Simulation summary

RbCo2GeO6 in P312 was studied in r²SCAN+rVV10, where its atomic volume equals 14 Å^3/atom.
Fe3S4 in Fd-3m was studied in GGA-PBE, where its atomic volume equals 15 Å^3/atom. Experiment gives it a volume of 17.20 Å³/atom (diffraction).
Pa2GeAsTe2 in P42/mmc was studied in GGA-PBEsol, where its atomic volume equals 24 Å^3/atom.
NbFe2P2 in I4/mmm was studied in r²SCAN, where its atomic volume equals 12 Å^3/atom.
Within r²SCAN+D4, CuTiSbTe2 in P-3m1 is found to have an atomic volume of 25 Å^3/atom.
Fe2F7 in Imma was studied in r²SCAN+U, where its atomic volume equals 14 Å^3/atom.
Within r²SCAN, NiPdGe2 in Pmn21 is found to have an atomic volume of 15 Å^3/atom.
LiCaCoF6 in P-31c was studied in r²SCAN, where its atomic volume equals 12 Å^3/atom.
Within r²SCAN+rVV10, Fe3Te in Immm is found to have an atomic volume of 17 Å^3/atom.
K2CuTaS4 in Fddd was studied in r²SCAN+rVV10, where its atomic volume equals 26 Å^3/atom.
Within r²SCAN+U, Na4CuFe3O8 in R-3m is found to have an atomic volume of 10 Å^3/atom.
SiS2 in P3121 was studied in r²SCAN+rVV10, where its atomic volume equals 21 Å^3/atom. Measurements on SiS2 (I-42d) find a volume of 21.34 Å³/atom (diffraction).
Cs2Au4Be in F-43m was studied in r²SCAN, where its atomic volume equals 28 Å^3/atom.
LuHf2TaO8 in P2 was studied in r²SCAN, where its atomic volume equals 12 Å^3/atom.
HfCo6 in P-6m2 was studied in r²SCAN, where its atomic volume equals 12 Å^3/atom.
Within r²SCAN, LiBAs2 in Pm (no spin) is found to have an atomic volume of 17 Å^3/atom.